DFT results

crystal, symmetry, theory, bulk modulus B0 [GPa], experiment
trigonal Zn₁₆Zr₁₅TiN₃₂ (zinc zirconium titanium nitride), P3m1, DFT-r2SCAN, 192, -
hexagonal MoOs₄B₅ (molybdenum osmium boride), P6̄m2, DFT-r2SCAN, 352, -
rhombohedral CdGe₇Te₈, R3m, r²SCAN+rVV10, 38, -
rhombohedral CaNb₂CN₂, R3̄m, DFT-r2SCAN, 237, -
SnTe, Pnma, r²SCAN+rVV10, 25, "SnTe (cubic, Fm-3m): bulk modulus 43.3 GPa (single crystal, 250 K, from single-crystal elastic constants)"
cubic Mn-Zr-Al compound Mn₂ZrAl, Fm3̄m, DFT-r2SCAN, 86, -
rhombohedral ZnIn₃As₃Te, R3m, r²SCAN+rVV10, 57, -
FeCo2Ni, Fm-3m, DFT-r2SCAN, 203, -
tetragonal TaWB₂ (tantalum tungsten boride), I4̄m2, DFT-r2SCAN, 328, "Ta0.5W0.5B (alloy, Cmcm): bulk modulus 337 GPa (radial X-ray diffraction in a diamond-anvil cell)"
rhombohedral Cu₅Al₉TiS₂₀ (copper aluminum titanium sulfide), R3̄m, DFT-r2SCAN, 95, -
tetragonal NaCa₂Ga₂N₂F, P4/nmm, DFT-r2SCAN, 75, -
TlCuCdTe2, Pnma, DFT-r2SCAN, 32, -
orthorhombic La₃Rh₆Sb₅ (lanthanum rhodium antimonide), Pmmn, DFT-r2SCAN, 106, -
orthorhombic BaLuAgTe₃ (barium lutetium silver telluride), Cmcm, DFT-r2SCAN, 39, -
YSb, F-43m, r²SCAN+rVV10, 41, "YSb (NaCl type, Fm-3m): bulk modulus 66 GPa"
rhombohedral Gd-Mn-Ni-Cu compound GdMnNi₃Cu, R3m, DFT-r2SCAN, 136, -
tetragonal Li₅AuTa₂Te₈ (lithium gold tantalum telluride), P4̄2m, DFT-r2SCAN, 10, -
cubic Ta-Co-Cu-Al compound TaCoCuAl, F4̄3m, DFT-r2SCAN, 191, -
trigonal ZnSc₈Ti₉N₁₈ (zinc scandium titanium nitride), P3̄1m, DFT-r2SCAN, 251, -
cubic CaIn₂O₄ (calcium indium oxide), Fd3̄m, DFT-r2SCAN, 137, -
rhombohedral B₂P₂O₇F₂, R3̄, DFT-r2SCAN, 32, -
La6Ir3O, Cmc21, DFT-r2SCAN, 64, -
half-Heusler NbCoSb, F-43m, DFT-r2SCAN, 168, -
rhombohedral CaAl₃(NO₂)F₁₂, R3̄m, r²SCAN+rVV10, 51, -
tetragonal Hf-Ta-Ni compound HfTaNi, P4/mbm, DFT-r2SCAN, 181, -
triclinic (NO)(B₂F₇), P1, r²SCAN+rVV10, 20, -
tetragonal Li-Ba-Mg compound Li₂BaMg₄, I4/mmm, DFT-r2SCAN, 22, -
hexagonal SrIn₂P₂ (strontium indium phosphide), P6₃/mmc, r²SCAN+rVV10, 59, -
orthorhombic Mn₂BeB (manganese beryllium boride), Amm2, DFT-r2SCAN, 146, -
cubic Na₄Al₄Si₁₉ (sodium aluminum silicide), I4̄3m, DFT-r2SCAN, 75, -
monoclinic Sc₅As₂Te₄, P2/m, DFT-r2SCAN, 62, -
tetragonal LiFeAs (lithium iron arsenide), I4̄m2, DFT-r2SCAN, 61, "LiFeAs (P4/nmm): bulk modulus 57.3 GPa (powder, X-ray diffraction in a helium-loaded diamond anvil cell)"